Q: What does rSCAN give for Ti4IrRh3As4 (P-43m) (on the lattice of Hf4IrRh3As4)?
A: The average electron effective mass is 0.68 m₀.

As measured, CO2 (Pa-3) at ambient pressure has a volume of 14.82 Å³/atom (150 K, diffraction).
Q: What does PET-MAD-S 1.6+D3(BJ) (machine-learned potential) give for carbon dioxide phase III (at 6 GPa)?
A: The volume per atom is 10.9 Å³/atom.